Simulation summary

sudovikovite (PtSe2) / r2SCAN+rVV10 / lattice parameter a 3.728 Å / unit cell dimension c 5.286 Å; vs observed: a = 3.75, c = 5.06 Å (hexagonal)
WMo3S6Te2 [P3m1], Fe substituting for Mo (site 3 of 3), 16.7% Fe / LDA+U / total spin magnetic moment of the cell 2.055 μ_B / maximum atom-resolved spin moment 2.606 μ_B
Ca2MgInO [P4/mmm] / HSE06 / average DOS within approximately ±0.4 eV of the Fermi level 0.223 states/eV per atom
Sn2NbTa3O12 [P1, triclinic] / HSE06 / mass density 7.564 g cm⁻³ / avg. NN distance rNN 1.923 Å / lattice parameter a 4.868 Å / b-axis length 5.571 Å / unit cell dimension c 8.960 Å / mean interatomic distance between tantalum and its 6 nearest neighbouring atoms 2.000 Å
FeSi-type RuSi [P213], Se substituting for Ru, 1 in 16 / revPBE0 / theoretical widest DOS gap near the Fermi level EF 0.569 eV / theoretical HOMO-LUMO energy gap ΔEHL 0.000 eV; vs observed: undoped RuSi (P213): band gap 0.31 eV (activated resistivity)
YFe2O4 [C2/m], neutral Fe interstitial, 28-atom cell / mBEEF / total spin magnetic moment of the cell 4 μ_B / maximum atom-resolved spin moment 3.808 μ_B
NiPdCo3Fe5 [P4mm, tetragonal] / PBEsol / arithmetic mean of the Voigt and Reuss shear moduli 81.27 GPa / Young's modulus (Voigt–Reuss–Hill average) 215.9 GPa / C11 301.9 GPa / C12 124.2 GPa / C13 193.9 GPa / C33 264.1 GPa
Rh3Ru [Pm-3m, cubic] / revTPSS / average DOS within approximately ±0.4 eV of the Fermi level 1.240 states/eV per atom
Nb2Ni2GeSi [P4mm], Ti substituting for Nb (next to 4 Ge, 4 Nb, 4 Ni and 1 Si), 1 in 8 / MACE-MPA-0 (machine-learned potential) / substitutional energy -0.27 eV
Pd7V5(100) surface [C2/m, monoclinic], film thickness 4.1 Å / HSE06 (remark: doubtful: the cells may be in different spin or electronic states, so their differences needn't come from the stated change) / average DOS within approximately ±0.2 eV of the Fermi level 0.305 states/eV per atom
CaRbCsCl4, film with its surfaces parallel to the (100) planes, ≈8 Å thick, Ca → Cd substitution at the outermost Ca sites / HSE06 / EA 2.38 eV
RhCoLa2O6(11-20) surface [R-3, rhombohedral], film thickness 11.2 Å / r2SCAN+rVV10 / EA 4.96 eV